Task: estimate the DFT (PBEsol) result for a (10-10)-oriented surface of Fe3W2Si in P6_3/mmc (4.1 Å thick).
Answer: surface energy 3.60 J m-2

Q: What does r2SCAN+SOC give for the neutral Ta_Mo defect in MoTaZr2C4 in P1 (periodic cell with 32 atoms)?
A: The D(E) averaged from about 0.4 eV below to about 0.4 eV above EF is 0.321 states/eV per atom.

Task: estimate the DD-RSH-CAM result for the Pb_Ta defect in cubic double perovskite TaAlSr2O6 (1 out of 4) (remark: doubtful).
Answer: total spin moment per cell 1 μ_B

Task: estimate the PET-OMat-S (machine-learned potential) result for the Ag_Pd defect in PdPtFe5Mn in Amm2 (1 out of 4) (remark: doubtful: it relaxed to a cell whose proportions differ from the given one's by over 8%).
Answer: ΔE_sub 1.17 eV

Q: What does DFT (PBEsol) give for Mn2Co5RhAl8 in I4/mmm?
A: The heat of formation is -0.58 eV/atom.

Q: What does r2SCAN+D3(BJ)-ATM give for the Be_Li defect in AlPdZrLi in F-43m (1 out of 8)?
A: The ΔE_sub is 0.80 eV.

Q: What does PET-MAD-S 1.6 (machine-learned potential) give for Sc8AgAu3Hg2Al2 in Cm?
A: The B0 is 86 GPa.

Task: estimate the GW (G₀W₀@r2SCAN) result for LaSe2 in Immm.
Answer: computed band gap 2.05 eV
Experimentally, LaSe2 (P21/c) has a band gap of 1.06 eV (film, optical transmission).

Q: What does DFT-LDA give for a (11-20)-oriented surface of IrBa in R-3m (8.7 Å thick)?
A: The net magnetic moment μ is 0.00 μB per atom.

Task: estimate the HSE06+D3 result for an atomically thin sheet of gamma-H4NI (2-layer-thick film).
Answer: computed minimum direct band gap 5.141 eV

Task: estimate the EV93 result for ordered In0.8Al0.2As0.4Sb0.6 in Imm2 (remark: doubtful: the gap is so narrow that the bands may be inverted).
Answer: orientationally averaged effective hole mass (harmonic average) 0.058 m₀

Q: What does DFT-LDA give for a (0 0 1)-oriented surface of VCsSe2 in C2/c (10.6 Å thick)?
A: The maximum local spin moment is 2.253 μ_B.

Q: What does HSE06 hybrid DFT give for a (1 0 0)-oriented surface of Ga2AgAsSe2 in I-4m2 (4.0 Å thick)?
A: The computed band gap is 0.95 eV.

Q: What does DFT (PBEsol) give for a (1 1 0)-oriented surface of Hf4C3N in P4/mmm (9.2 Å thick)?
A: The surface energy is 1.85 J m-2.

Q: What does r2SCAN meta-GGA give for Zr3Pt2PdZn3 in P-62m?
A: The lattice parameter along the a axis is 7.179 angstrom, the unit-cell parameter c is 3.495 angstrom, the density is 10.29 g/cc, the avg. NN distance rNN is 2.674 angstrom and the shortest interatomic distance is 2.578 angstrom.

Task: estimate the HSE06 hybrid DFT result for a (1 1 0)-oriented surface of In2GeS in I-42d (8.5 Å thick).
Answer: ionization energy 5.09 eV

Q: What does HSE06+D3(BJ) give for the neutral Vac_W defect in WNb2S5Se in Cm (36-atom supercell, elemental reference states) (remark: doubtful: it includes the strain energy of another functional's geometry)?
A: The E_form is 6.00 eV.

Q: What does PBEsol+DMFT give for a (1 0 0)-oriented surface of CrAs2 in C2/m (7.6 Å thick)?
A: The largest lasting magnetic moment of any d shell in the paramagnetic regime is 2.783 μ_B and the maximum instantaneous local moment of a d shell is 3.195 μ_B.

Task: estimate the EV93 result for BaSrCuGe in R3m.
Answer: D(E) averaged from about 0.2 eV below to about 0.2 eV above EF 0.714 states/eV per atom and average vF 2.972 10⁵ m/s

Task: estimate the HSE03 result for a (11-20)-oriented surface of ordered Mg0.2Cd0.4Zn0.4Se in R3m (8.3 Å thick).
Answer: ionization energy 6.27 eV

Q: What does r2SCAN meta-GGA give for Lu4Te2SeS in P2/m?
A: The average nearest-neighbor distance around Lu (CN = 6) is 2.895 angstrom.

Task: estimate the PET-OMAD-S (machine-learned potential) result for a (1 0 0)-oriented surface of AuKTe2 in P4/mbm (8.0 Å thick).
Answer: surface energy 0.13 J m-2

Task: estimate the r2SCAN meta-GGA result for Ge substituting for C (next to 2 Hf, 1 Mo and 3 Zr) in HfZr2MoC4 in P-1 (1 in 16).
Answer: ΔE_sub 3.23 eV

Task: estimate the SevenNet-l3i5 (machine-learned potential) result for a neutral Bi interstitial in Cs4Ag2PBi in Amm2 (32-atom cell, from the pure elements).
Answer: E_form 0.32 eV

Q: What does DFT (PBEsol) give for a (11-20)-oriented surface of Sn6CuAu3Ni2 in P-31m (7.2 Å thick)?
A: The work function is 4.21 eV.

Q: What does r2SCAN meta-GGA give for the Hf_Ti defect (6-fold site) in PdTi5Sb2 in C2/c (1 out of 20)?
A: The D(E) averaged from about 0.4 eV below to about 0.4 eV above EF is 1.111 states/eV per atom.

Task: estimate the WC result for a (1 0 0)-oriented surface of AgPd6Mn2 in C2/m (8.2 Å thick) (remark: not the ground state; doubtful: it includes the strain energy of another functional's geometry).
Answer: surface energy 1.96 J m-2

Task: estimate the HSE06 hybrid DFT result for MoNbTaP3 in Amm2.
Answer: computed band gap 0.00 eV

Task: estimate the rev-vdW-DF2 result for the neutral Cu_i defect in PbB2O3F2 in P31m (periodic cell with 24 atoms).
Answer: total spin moment per cell 0.999 μ_B and maximum local spin moment 0.259 μ_B

Q: What does r2SCAN meta-GGA give for the (10-10) surface of Mg3NiIn3Ge2 in P-62m (18.8 Å film)?
A: The work function is 4.00 eV.

Task: estimate the v2-sregTM result for Cd substituting for In in AgZnIn in P3m1 (1 in 9) (remark: doubtful).
Answer: D(E) averaged from about 0.4 eV below to about 0.4 eV above EF 0.305 states/eV per atom

Q: What does DFT (PBEsol) give for the F_O defect (site 1 of 4) in ordered Cd0.25Zn0.75O in P2_1 (1 out of 16)?
A: The ΔE_sub is -0.49 eV.